Calculated properties

Formula & Space group & System & experimental value & Theory & Atomic volume [Å3/atom] \\
\hline
hexagonal intermetallic LuIr & P6_3/mmc & under uniaxial strain of -1.2% in the [0001] direction & unstrained LuIr (Pm-3m): volume = 18.50 Å³/atom (diffraction) & N12 & 21.3 \\
Zr8LiPdAg2 & I4/mmm & - & - & GAM & 21.5 \\